Experimentally, MgCd (Pmma) has a volume of 21.31 Å³/atom (diffraction).
Task: estimate the PBE result for MgCd (Fd-3m).
Answer: cell volume per atom 21 A^3/atom

Task: estimate the PBE result for rhombohedral HfAlC₂ (hafnium aluminum carbide) (R3̄m).
Answer: near-Fermi-level density of states (DOS, window half-width ≈ 0.2 eV) 0.538 states/eV per atom and ⟨vF⟩ 4.565 10⁵ m/s

Q: What does PBE give for rhombohedral RuFe₃C₄ (ruthenium iron carbide) (R3) (+3.38% shear strain between [11-20] and [1-100])?
A: The calculated band gap is 0.2 eV.

Experimentally, YScO3 (phase not stated) has a band gap of 5.8 eV (film, co-sputtered on Ge).
Q: What does HSE03 give for perovskite yttrium scandate?
A: The calculated band gap is 6.0 eV.

Task: estimate the PBE result for monoclinic Pt₃PdGeSi₃ (Pm) (+1% uniaxial strain along [010]).
Answer: near-Fermi-level density of states (DOS, window half-width ≈ 0.2 eV) 0.248 states/eV per atom

Q: What does PBE give for tetragonal WMoSi₄ (tungsten molybdenum silicide) (P4/mmm)?
A: The near-Fermi-level density of states (DOS, window half-width ≈ 0.2 eV) is 0.091 states/eV per atom.

Task: estimate the PBE result for trigonal Ga₂AlNAs₂ (P3m1).
Answer: E_form -0.2 eV/atom

Task: estimate the PBE result for monoclinic Sb₄Bi₃Br₃ (C2/m).
Answer: cell length a 23.83 angstrom, length of lattice vector b 4.035 angstrom, lattice constant c 7.558 angstrom, D_calc 6.415 g cm⁻³, ⟨dNN⟩ 2.969 angstrom and β (conventional cell) 105.4 °

Task: estimate the PBE result for orthorhombic Sn₂GeSiO₈ (Cmm2) (-3.6% biaxial strain in the (010) plane).
Answer: conduction-band effective mass 0.27 m_0

Q: What does rev-vdW-DF2 give for hexagonal MoTaTe₄ (molybdenum tantalum telluride) (P6̄m2) (+1% biaxial strain in the (0001) plane)?
A: The εzz (z normal to the (0001) plane) is -0.717 %.

Q: What does PBE+D3(BJ) give for hexagonal tungsten disulphide (WS₂) (P6₃/mmc) (-1.5% biaxial strain in the (0001) plane)?
A: The elastic strain energy is 7.632 meV atom⁻¹ and the direction-averaged in-plane stress σip (positive for tension) is -4.800 GPa.

Measurements on unstrained LaN (B1, Fm-3m) find a Debye temperature of 300 K (calorimetric, computed per mole of metal atoms only, low-temperature specific heat).
Task: estimate the r²SCAN result for hexagonal lanthanum nitride (LaN) (P6₃mc) (on the lattice of AcN).
Answer: elastic modulus C33 63.58 GPa, elastic modulus C44 38.69 GPa, Poisson's ratio (Voigt–Reuss–Hill average) 0.303, longitudinal wave velocity of the polycrystalline aggregate 4.121 km s⁻¹, S-wave velocity of the polycrystalline material 2.189 km s⁻¹ and θD from the mean sound velocity 249.2 K

Q: What does PBE+D3(BJ) give for trigonal Re₂Mo₂S₇Se (P3m1)?
A: The E_form is -0.7 eV/atom.

Task: estimate the SevenNet-l3i5 (machine-learned potential) result for monoclinic TaNbSb₂O₁₀ (Pm).
Answer: cell volume per atom 14 A^3/atom

Q: What does r2SCAN+rVV10 give for monoclinic Co₅Ni intermetallic (P2/m) (+1.5% biaxial strain in the (001) plane)?
A: The near-Fermi-level density of states (DOS, window half-width ≈ 0.2 eV) is 0.909 states/eV per atom, the spin polarisation in the vicinity of the Fermi level is -70.93 % and the highest spin moment of any atom is 1.939 μB.

Q: What does r²SCAN give for hcp lithium metal (+5.4% shear strain between [11-20] and [1-100]) (remark: without LO-TO splitting)?
A: The top zone-centre optical mode is 324 cm⁻¹.

Q: What does MS2 give for monoclinic manganese bromide (MnBr₂) (C2/m) (+1.6% biaxial strain in the (001) plane, other dimensions held)?
A: The magnetization M is 0.0 μB per atom.

Experiment gives unstrained NaI (Fm-3m) a band gap of 5.8 eV.
Q: What does GW (G0W0@LDA) give for NaCl-type sodium iodide (+2.4% biaxial strain in the (001) plane, other dimensions held)?
A: The calculated Eg (direct) is 5.542 eV.

Task: estimate the PBE+D4 result for tetragonal SrAuSi₃ (strontium gold silicide) (I4mm).
Answer: near-Fermi-level density of states (DOS, window half-width ≈ 0.2 eV) 0.247 states/eV per atom

Task: estimate the r²SCAN result for tetragonal ZnCdTe₂ (zinc cadmium telluride) (P4/mmm).
Answer: E_form -0.3 eV/atom

Q: What does LDA give for trigonal SnSiGe₂ (P3m1) (+1% biaxial strain in the (0001) plane)?
A: The near-Fermi-level density of states (DOS, window half-width ≈ 0.2 eV) is 0.057 states/eV per atom, the elastic strain energy is 2.262 meV atom⁻¹ and the direction-averaged in-plane stress σip (positive for tension) is 1.543 GPa.

Q: What does PBEsol give for rhombohedral MgB₂HfO₆ (R3̄)?
A: The low-frequency dielectric constant is 12.

Q: What does rev-vdW-DF2 give for GaB2N2P (P3m1)?
A: The near-Fermi-level density of states (DOS, window half-width ≈ 0.2 eV) is 0.131 states/eV per atom.

Q: What does PET-OMAD-S (machine-learned potential) give for TaW3O8 (Pmmm) (-1.5% biaxial strain in the (100) plane)?
A: The cell volume per atom is 11 A^3/atom.